DFT (r2SCAN) predicts that ordered PbSe₀.₈Te₀.₂ [R3m] has a volume of 34 Å³ per atom.

In experiments on Ba2CdTe3 (Pnma), the volume is 37.20 Å³/atom (293 K, diffraction). MACE-MPA-0 (machine-learned potential) gives Ba2CdTe3 [Pnma] a volume of 39 Å³ per atom.

DFT (PBEsol) gives Au₇Si [Fm3̄m] a density of states within about 0.2 eV of the Fermi level of 0.295 states/eV per atom.

DFT (LDA) gives IrB [P-6m2] a density of states within about 0.2 eV of the Fermi level of 0.397 states/eV per atom and a mean Fermi velocity of 4.494 10⁵ m/s.

DFT (PBEsol) gives NaCuMnSe₂ [Cm] (under biaxial strain of +1.6% in the (001) plane) a largest spin moment on one atom of 3.850 μB, an energy relative to the unstrained cell of 2.985 meV/atom and a mean in-plane stress, positive in tension of 1.525 GPa.

DFT (r2SCAN) predicts that CsRbLi₂Cd₂Te₄ [C222] has a transverse speed of sound in a polycrystal of 1.535 km/s and an elastic Debye temperature of 157.3 K.

r2SCAN+D3(BJ) predicts that C₈H₆Cl₄ [P1̄] (constrained to the C₈H₆Br₄ lattice) has a mean distance to the nearest neighbour of 1.306 Å and a mean distance from the Cl site to its first shell of neighbours of 1.776 Å.

DFT (r2SCAN) predicts that UPtSn [P6̄2m] (+1.5% axial strain along [11̄00] at fixed cross-section) has a density of states within about 0.2 eV of the Fermi level of 0.747 states/eV per atom, a spin polarisation near the Fermi level of 68.76 %, a largest spin moment on one atom of 2.603 μB and a uniaxial stress, positive in tension of 2.475 GPa.

DFT (r2SCAN) gives WRu₃CoSi₅ [P4mm] (under biaxial strain of -1.2% in the (001) plane) a strain normal to the (001) plane of 1.017 %.

WC gives Ba₂CaS₃ [P3̄m1] a formation energy of -2.3 eV per atom.

DFT (PBEsol) gives Cu₂Cr₃VS₈ [R3̄m] a formation energy of -0.7 eV per atom.

r2SCAN+D3(BJ) predicts that NbS2 [P63/mmc] (-1% uniaxial strain along [11-20]) has a mean transverse strain of 0.199 %.

DFT (PBEsol) gives Zn₃HgSSe₃ [Pm] an extinction coefficient at 193 nm of 2.095.

MACE-MPA-0 (machine-learned potential) gives BaPtGe₃ [I4mm] a formation energy of -0.6 eV per atom.

WC predicts that WPt₃ [P6₃/mmc] (constrained to the WRh₃ lattice) has a density of states within about 0.2 eV of the Fermi level of 0.608 states/eV per atom.

DFT (r2SCAN) gives vysotskite (PdS) [P42/m] (+1.2% uniaxial strain along [100]) an energy relative to the unstrained cell of 0.827 meV/atom and a uniaxial stress, positive in tension of 1.315 GPa.